PBE run on Co3Mg4Ni5 (P63/mmc, hexagonal) finished: formation energy = -0.15 eV per atom
PBEsol run on S5TaV (I4mm, tetragonal) finished: formation energy = -0.42 eV per atom
LDA run on O4Sn3Zn (R3m, rhombohedral) finished: electron effective mass = 0.68 electron masses
MACE-MPA-0 (machine-learned potential) run on PdPt3Si4 (I4mm) finished: formation energy = -0.59 eV per atom
PBEsol run on ordered Mo0.5W0.5SSe (P3m1, trigonal) finished: calculated band gap = 0.35 eV; vs measured: Mo0.5W0.5SSe (alloy, P63/mmc): optical gap 1.74 eV (nanostructure, UV-Vis absorbance)
rVV10 run on BiGeSb3Te7 (P3m1, trigonal) (remark: doubtful: the gap is so narrow that the bands may be inverted) finished: electron effective mass = 0.10 electron masses
PBEsol run on Hf2KLaO6 (Amm2, orthorhombic) finished: lattice constant a = 8.221 Å, lattice constant b = 5.746 Å, lattice constant c = 5.772 Å, density = 7.686 g/cm³, mean distance to the nearest neighbour = 2.177 Å
r2SCAN run on K2CuSb (Cmcm), +2% biaxial strain in the (001) plane, other dimensions held finished: calculated band gap = 1.34 eV
GFN1-xTB (tight binding) run on Bi2GeTe4 (I-4m2, tetragonal) finished: volume = 29.2 Å³ per atom; vs measured: Bi2GeTe4 (R-3m): volume 29.61 Å³/atom (diffraction)
r2SCAN run on manganese phosphorus trisulfide (MnPS3) (C2/m, monoclinic), +2% biaxial strain parallel to (001) finished: magnetic moment = 0.00 μB per atom
PET-OMat-S (machine-learned potential) run on HfO5W (Pm, monoclinic) finished: shear modulus (Hill average) = 61.89 GPa, Young's modulus (Hill average) = 158.0 GPa, Poisson's ratio (Hill average) = 0.277, longitudinal speed of sound in a polycrystal = 5.221 km/s, transverse speed of sound in a polycrystal = 2.902 km/s, elastic Debye temperature = 396.6 K
PBEsol run on ordered Hf0.5Zr0.5GeO4 (Cmm2, orthorhombic) finished: electron effective mass = 0.43 electron masses